Calculated properties

With DFT (PBEsol), we obtain for HfZrWMo3 (No. 160) (-3% (0001) biaxial strain) a density of states within about 0.2 eV of the Fermi energy of 0.494 states/eV per atom, an elastic strain energy of 33.68 meV/atom and an average in-plane normal stress (+ tensile, − compressive) of -10.73 GPa.
Calculations on CeOS (No. 216) with B3LYP yield a calculated lowest direct band-gap energy E_dir of 2.762 eV.
Calculations on B3ScAl2N6 (P31m) with PET-MAD-S 1.6 (machine-learned potential) yield an enthalpy of formation of -1.0 eV per atom.
With DFT (PBEsol), we obtain for InSc3Al2N6 (No. 156) a mean atomic volume of 13 Å^3/atom.
With PET-OMat-S (machine-learned potential), we obtain for CoNiB (No. 69) a mean atomic volume of 9 Å^3/atom.
Calculations on MgCdHg3ZnTe6 (P1) (+2.4% uniaxial strain along [010]) with r2SCAN meta-GGA yield a maximum distance from Mg to its first-shell neighbors of 2.807 Å and an average transverse strain of -0.769 %.
Calculations on AgP2TaSe6 (No. 5) with r²SCAN+rVV10 (remark: doubtful: it includes the strain energy of another functional's geometry) yield an enthalpy of formation of -0.2 eV per atom.
With DFT (PBEsol), we obtain for TaNbV2O10 (No. 6) (+2.4% (100) biaxial strain) a mean atomic volume of 13 Å^3/atom.
With LDA+SOC, we obtain for SnSiGe2 (No. 156) (-1.5% [11-20] uniaxial strain) a density of states within about 0.2 eV of the Fermi energy of 0.070 states/eV per atom.
With optB88-vdW+U, we obtain for Ni3O4 (Fd-3m) a mean atomic volume of 9 Å^3/atom.
Calculations on Na2Mn2PAs (P4mm) (spins alternating (110) planes) with DFT (PBEsol) yield a ρ_calc of 4.196 g/cm³ and a mean nearest-neighbour (NN) spacing of 2.537 Å.
With DFT (PBEsol), we obtain for Cd3ZnSe4 (No. 4) (+0.5% [001] uniaxial strain) an electron effective mass m* of 0.06 mₑ.
Calculations on monoclinic Bi2Pd (starting from the C2/m structure) with PET-OMAD-S (machine-learned potential) (remark: doubtful: it includes the strain energy of another functional's geometry) yield an enthalpy of formation of -0.3 eV per atom.
With PET-OMat-S (machine-learned potential), we obtain for InGaPAs (No. 156) (-2% [0001] uniaxial strain) a mean atomic volume of 25 Å^3/atom.
Calculations on GeSiO4 (No. 65) ([001]–[100] shear strain: +3.38%) with DFT (PBEsol) yield a lowest optical phonon frequency at Γ (imaginary shown as negative) of 177.9 1/cm.
With DFT (PBEsol), we obtain for HfZrNb2N4 (P2/m) (+0.8% biaxial strain in the (001) plane) a maximum distance from Hf to its first-shell neighbors of 2.214 Å and a strain component in the direction normal to (001) of -0.748 %.
With DFT-LDA, we obtain for RuCo2PdSi8 (No. 123) a mean atomic volume of 14 Å^3/atom.
With DFT-LDA, we obtain for CuC2N2S2 (No. 2) (+2% (010) biaxial strain) a density of states within about 0.2 eV of the Fermi energy of 0.252 states/eV per atom.
Calculations on NaMgAs (No. 129) (-1% [100] uniaxial strain) with r2SCAN meta-GGA yield a static dielectric constant of 15.
With DFT (PBEsol), we obtain for a sheet of CuGaBr4 (strained +1% along both in-plane axes) an IP of 5.1 eV.
With DFT (PBEsol), we obtain for In2Al2PAs3 (No. 25) an enthalpy of formation of -0.3 eV per atom.
Calculations on LaFeO3 (No. 167) (starting from the R3c structure) with DFT (PBE) (remark: doubtful: it includes the strain energy of another functional's geometry) yield an enthalpy of formation of -2.3 eV per atom. Experiment gives LaFeO3 (Pnma) a formation enthalpy of -1351 kJ/mol (compiled experimental thermochemistry).
Calculations on a sheet of WMoSe4 (strained +3% along both in-plane axes) with GFN1-xTB (tight binding) yield an electron effective mass m* of 0.51 mₑ.
Calculations on Ge3SSeTe (P3m1) (-0.75% biaxial strain in the (11-20) plane) with HSE06@PBE (remark: doubtful: the k-points may have missed a band edge, or a crossing of bands) yield a calculated band-gap energy of 0.7 eV.